First-principles data

ordered ZnS0.25Se0.5Te0.25 in Pm, #6 was studied in Stillinger-Weber (force field), where its bulk modulus B equals 80 GPa.
Ni4La3Si4 in Immm, #71 was studied in DFT (PBEsol), where its length of lattice vector a equals 4.072 Å, its b lattice parameter equals 4.145 Å, its cell parameter along the c axis equals 23.38 Å, its crystal density equals 6.429 g/cm³, its mean NN distance equals 2.542 Å and its shortest bond length from Ni to its first coordination sphere equals 2.329 Å. As measured, it has a = 4.13, b = 4.176, c = 23.578 Å (X-ray diffraction, on the paper's own axes).
Within PW91, SiGa in F-43m, #216 is found to have a near-Fermi-level density of states (DOS, window half-width ≈ 0.2 eV) of 0.561 states/eV per atom and an avg. Fermi velocity v_F of 7.854 10⁵ m/s.
TiSSe in P2/m, #10 was studied in PBE+D3(BJ) (remark: doubtful), where its near-Fermi-level density of states (DOS, window half-width ≈ 0.2 eV) equals 0.243 states/eV per atom.
Within r2SCAN meta-GGA, Hg3Pb3STe5 in Pmmm, #47 is found to have an E_form of -0.22 eV per atom.
Zn2Cd3CaS6 in P3m1, #156 was studied in DFT (PBEsol), where its crystal density equals 4.100 g/cm³, its mean NN distance equals 2.436 Å, its length of lattice vector a equals 4.023 Å, its cell parameter along the c axis equals 20.24 Å and its average distance from the Ca site to its 4 nearest neighbors equals 2.631 Å.
Within PET-OMat-S (machine-learned potential), cryolite-type ScNa3F6 (-2% (001) biaxial strain) is found to have an E_strain of 3.025 meV/atom and an average in-plane normal stress (+ tensile, − compressive) of -1.782 GPa.
ordered ScGa0.5Al0.5Se3 in R3, #146 was studied in DFT (PBEsol), where its crystal density equals 4.827 g/cm³, its mean NN distance equals 2.572 Å, its length of lattice vector a equals 6.511 Å, its cell parameter along the c axis equals 18.56 Å and its average distance from the Se site to its 4 nearest neighbors equals 2.633 Å.